Computed values

crystal	space group	case	functional	onset of strong absorption (10 per μm) [eV]	reflectance at 589 nm [%]	refractive index at 589 nm	extinction coefficient at 589 nm	refractive index at 193 nm	extinction coefficient at 193 nm	experimental value
Pb3ZnSe4	P-43m	-	HSE06 hybrid DFT	2.220	29.86	3.403	0.146	1.419	1.961	-
zircon-type lutetium orthophosphate	I4$_{1}$/amd, no. 141	-	HSE06 hybrid DFT	8.695	6.929	1.714	0.000	1.873	0.000	refractive index = 1.855 (at 589 nm, along c)
AlB$_{4}$N$_{5}$	Imm2, no. 44	-	HSE12s	8.621	11.87	2.051	0.000	2.297	0.010	-
LaSO	Cmce	-	r2SCAN meta-GGA	3.717	18.05	2.478	0.000	2.278	1.223	-
ordered CdS$_{0.8}$Se$_{0.2}$	I4/m, no. 87	under uniaxial strain of +2% in the [001] direction, other dimensions fixed	r2SCAN meta-GGA	2.679	28.59	3.295	0.104	1.557	1.851	-
HfV2WO10	P4	at 7.5 GPa	r2SCAN meta-GGA	3.440	21.13	2.700	0.067	1.954	1.041	-
cubic silver(I) phosphate	-	+0.75% equibiaxial strain in (001)	HSE06 hybrid DFT	5.163	8.650	1.833	0.009	2.160	0.456	unstrained Ag3PO4 (P-43n): refractive index = 1.975 (powder, at 589 nm, grain immersion in index oils)
magnesium boron nitride (Mg$_{3}$BN$_{3}$)	P4/mmm, no. 123	+1% equibiaxial strain in (001)	r2SCAN meta-GGA	3.800	14.04	2.186	0.145	2.316	0.800	-